{"compound": "Ag2VPO6", "space_group": "C2/m", "method": "PET-MAD-S 1.6 (machine-learned potential)", "volume [Å^3/atom]": 12.3, "lab value": "volume 12.33 Å³/atom (diffraction)"}